First-principles data

wurtzite cadmium(II) telluride, -0.5% [0001] uniaxial strain | CHGNet 0.3.0 (machine-learned potential) (remark: without LO-TO splitting) | ω_max(Γ): 106 cm⁻¹; vs experiment: unstrained CdTe (F-43m): highest zone-centre phonon 141 cm⁻¹ (Raman scattering)
sodium hexafluorostannate(IV) (P-31m) | DFT (PBEsol) (remark: without LO-TO splitting) | ω_max(Γ): 550 cm⁻¹
InAlPAs (P3m1), +3% [1-100]/[0001] shear strain | r2SCAN meta-GGA (remark: without LO-TO splitting) | ω_max(Γ): 431 cm⁻¹
Rb2LiAlF6 (P-3m1), biaxial ε_∥ = -2%, (11-20) plane | r2SCAN meta-GGA (remark: without LO-TO splitting) | ω_max(Γ): 738 cm⁻¹
Tl2Ga2AlSb5 (R3m) | DFT (PBEsol) (remark: without LO-TO splitting) | ω_max(Γ): 304 cm⁻¹
Ba2V3O9 (P21), +0.75% [001] uniaxial strain | DFT (PBEsol) (remark: without LO-TO splitting) | ω_max(Γ): 911 cm⁻¹
ruthenium monoboride (P-6m2), biaxial ε_∥ = +2%, (10-10) plane | SG4 (remark: without LO-TO splitting) | ω_max(Γ): 532 cm⁻¹
NbAu3 (P4/nmm) | PET-OMat-S (machine-learned potential) (remark: without LO-TO splitting) | ω_max(Γ): 189 cm⁻¹
YPd (Cmcm) | r2SCAN meta-GGA (remark: without LO-TO splitting) | ω_max(Γ): 169 cm⁻¹
rhombohedral BiFeO3 (R3c), -1.5% uniaxial strain along [0001] | r2SCAN meta-GGA (remark: without LO-TO splitting) | ω_max(Γ): 632 cm⁻¹; vs experiment: unstrained BiFeO3 (R3c): highest zone-centre phonon 598.84 cm⁻¹ (E mode, highest Raman-active mode)
copper(II) oxide (P42/mmc), biaxial ε_∥ = +1.5%, (100) plane | r2SCAN meta-GGA (remark: without LO-TO splitting) | ω_max(Γ): 509 cm⁻¹; vs experiment: unstrained CuO (monoclinic tenorite, C2/c): highest zone-centre phonon 633.5 cm⁻¹ (powder, in situ Raman)
HfNi2Si2 (I4/mmm) | HSE06 hybrid DFT (remark: without LO-TO splitting) | ω_max(Γ): 501 cm⁻¹
Tl2Ga2AlAs5 (R3m) | r2SCAN meta-GGA (remark: without LO-TO splitting) | ω_max(Γ): 356 cm⁻¹
HgSn2ZnTe4 (C2/m) | DFT (PBEsol) (remark: without LO-TO splitting) | ω_max(Γ): 134 cm⁻¹
CaAl2B2O7 (R32) | DFT (PBEsol) (remark: without LO-TO splitting) | ω_max(Γ): 1270 cm⁻¹
Hf3Te2Se (R32) | PET-OMat-S (machine-learned potential) (remark: without LO-TO splitting) | ω_max(Γ): 197 cm⁻¹
Mg4SSe2Te (P-4m2), +1.6% uniaxial strain along [110] | r2SCAN meta-GGA (remark: without LO-TO splitting) | ω_max(Γ): 339 cm⁻¹
Li2HfCl6 (P-31m) | rVV10 (remark: without LO-TO splitting) | ω_max(Γ): 317 cm⁻¹
Y2AgAuTe (P-6m2) | r2SCAN meta-GGA (remark: without LO-TO splitting) | ω_max(Γ): 196 cm⁻¹
Ag2Al3 (P-3m1) | DFT (PBEsol) (remark: without LO-TO splitting) | ω_max(Γ): 295 cm⁻¹
AlSnTe3 (P-31m), in the AlGeTe3 lattice | r2SCAN+rVV10 (remark: without LO-TO splitting) | ω_max(Γ): 300 cm⁻¹
TaPd2Ni (P4/mmm), biaxial ε_∥ = -2.4%, (001) plane | DFT (PBEsol) (remark: without LO-TO splitting) | ω_max(Γ): 252 cm⁻¹
AgCd2GaO4 (Pmn21) | r2SCAN meta-GGA (remark: without LO-TO splitting) | ω_max(Γ): 650 cm⁻¹
Y2ZnTiO6 (R-3) | r2SCAN meta-GGA (remark: without LO-TO splitting) | ω_max(Γ): 728 cm⁻¹